We ran DFT (r2SCAN) on CdIn2SiO6 (R3) (+4.5% uniaxial strain along [0001]) and found that its calculated minimum direct band gap is 1.795 eV.
When MnCoGe (#194) ([11-20] axis strained uniaxially by -1.5%) is calculated with DFT (PBEsol), the electronic density of states near the Fermi level (within about 0.2 eV) is 0.802 states/eV per atom, the near-EF spin polarization is -12.29 %, the highest spin magnetic moment among all atomic sites is 2.464 μ_B, the total energy per atom referenced to zero strain is 2.122 meV atom⁻¹ and the σ (uniaxial, tension positive) is -3.829 GPa. In experiments on MnCoGe (hexagonal Ni2In-type, P63/mmc), the ordered moment is 2.4 μB (for Mn, NMR).
We ran DFT (PBEsol) on silica (#182) ([11-20] axis strained uniaxially by -2.4%) and found that its average volume per atom is 15.5 Å³ per atom. As measured, unstrained SiO2 (P3121) has a volume of 12.58 Å³/atom (diffraction).
We ran DFT (PBEsol) on WOs2Ga (#123) and found that its heat of formation is 0.00 eV atom⁻¹.
We ran MACE-MPA-0 (machine-learned potential) on La6C2InSb (Fm-3m) and found that its heat of formation is -0.50 eV atom⁻¹.
When Ce4CuIn3 (P4/mmm) is calculated with PET-OMat-S (machine-learned potential) (remark: without LO-TO splitting), the maximum zone-center phonon frequency (no LO-TO splitting) is 141 cm^-1.
When GeH3Br (#36) is calculated with r²SCAN-L (remark: doubtful), the hole eff. mass (directional harmonic avg.) is 1.586 m₀.
When Sr2Ca3Ni2 (#12) (constrained to the Sr2Ca3Pt2 lattice) is calculated with hybrid DFT (HSE06), the electronic density of states near the Fermi level (within about 0.2 eV) is 0.372 states/eV per atom.
When silver pyrosilicate (#13) ([010] axis strained uniaxially by +3%) is calculated with DFT (PBEsol), the E_onset (α = 10 μm⁻¹) is 1.726 eV, the R at 589 nm is 21.85 %, the optical constant n at 589 nm is 2.591, the optical constant k at λ = 589 nm is 0.604, the optical constant n at 193 nm is 1.876 and the optical constant k at λ = 193 nm is 1.000.
We ran hybrid DFT (HSE06) on UPdGa (P-62m) and found that its total magnetic moment per atom is 0.78 Bohr magnetons per atom.
We ran hybrid DFT (HSE06) on ordered Hf0.75Zr0.25O2 (#65) and found that its calculated minimum direct band gap is 5.111 eV.
We ran PET-MAD-S 1.6 (machine-learned potential) on ordered Pd4Te0.5Se0.5 (#5) (-1% isotropic strain within the (001) plane) and found that its total energy per atom referenced to zero strain is 1.084 meV atom⁻¹ and its mean in-plane stress (negative in compression) is -1.111 GPa.
We ran PBEsol+DMFT on MnCo5Ga2 (#139) (-1% isotropic strain within the (110) plane) and found that its calculated band gap Eg is 0.00 eV.
When Ge (C2/m) is calculated with DFT (PBEsol) (remark: without LO-TO splitting), the maximum zone-center phonon frequency (no LO-TO splitting) is 304 cm^-1. Experimentally, Ge (Fd-3m) has a highest zone-centre phonon of 300 cm⁻¹ (at room temperature, by Raman spectroscopy, on intrinsic Ge).
We ran DFT (LDA) on titanium nitride bromide (#166) ((0001)-plane biaxial strain: +1.5%, cell clamped out of plane) and found that its hole eff. mass (directional harmonic avg.) is 1.171 m₀, its total energy per atom referenced to zero strain is 5.599 meV atom⁻¹ and its mean in-plane stress (negative in compression) is 3.665 GPa.
When Y2Co5P2 (P4/mmm) is calculated with DFT (r2SCAN), the total magnetic moment per atom is 0.15 Bohr magnetons per atom.
We ran hybrid DFT (HSE06) on Zn2WO4 (#15) and found that its heat of formation is -1.62 eV atom⁻¹.
We ran PET-MAD-S 1.6 (machine-learned potential) on Ti4ZrC4 (I4/m) (remark: without LO-TO splitting) and found that its maximum zone-center phonon frequency (no LO-TO splitting) is 650 cm^-1.
We ran DFT (PBEsol) on Cs2RbIrO6 (Fm-3m) and found that its heat of formation is -1.08 eV atom⁻¹.
We ran hybrid DFT (HSE06) on ordered In0.375Al0.625P0.125As0.875 (#160) and found that its calculated minimum direct band gap is 1.407 eV.
We ran TASK on CuSiP2 (I-42d) and found that its electronic density of states near the Fermi level (within about 0.2 eV) is 0.535 states/eV per atom.
When WCo4Al3 (#139) is calculated with EAM (force field), the elastic stiffness constant C11 is 178.6 GPa, the elastic stiffness constant C12 is 34.34 GPa, the elastic stiffness constant C13 is 105.2 GPa, the elastic stiffness constant C33 is 149.1 GPa and the elastic stiffness constant C44 is 59.66 GPa.
When iron monoaluminide (#221) ([110] axis strained uniaxially by +1%) is calculated with r²SCAN+SOC, the total magnetic moment per atom is 0.40 Bohr magnetons per atom.
When NbMoInC (#164) is calculated with HSEsol, the calculated band gap Eg is 0.00 eV.
We ran DFT (r2SCAN) on chalcopyrite silver indium sulfide (#122) ([110] axis strained uniaxially by -1%) and found that its electron band mass is 0.13 m₀.
When C3HBrTe3 (#14) (P = 4 GPa) is calculated with HSEsol+SOC, the calculated minimum direct band gap is 1.384 eV.
When LiMgPtBi (#216) is calculated with BLYP, the min. optical phonon freq. at Γ (imag. as negative) is 59.44 cm^-1.
When Mo3Hf2Ta3C8 (#10) is calculated with MACE-MPA-0 (machine-learned potential), the min. optical phonon freq. at Γ (imag. as negative) is -62.53 cm^-1.
When InCuFe2Te4 (#121) is calculated with MACE-MPA-0 (machine-learned potential), the heat of formation is -0.03 eV atom⁻¹.
When EuAuP (#119) is calculated with DFT (PBEsol), the heat of formation is -0.94 eV atom⁻¹.
When chalcopyrite silver indium selenide (+0.5% isotropic strain within the (110) plane) is calculated with DFT (LDA), the average volume per atom is 27.3 Å³ per atom. In the lab, unstrained AgInSe2 (I-42d) shows a volume of 27.00 Å³/atom (diffraction).
When C8H10N14O4 (P-1) (-1% biaxial strain in the (001) plane) is calculated with HSE06+D3, the unit cell dimension a is 5.318 Å, the b-axis length is 6.791 Å, the lattice constant c is 10.56 Å, the density ρ is 1.720 g/cm³, the ⟨dNN⟩ is 1.176 Å and the minimum first-shell distance around H is 1.015 Å.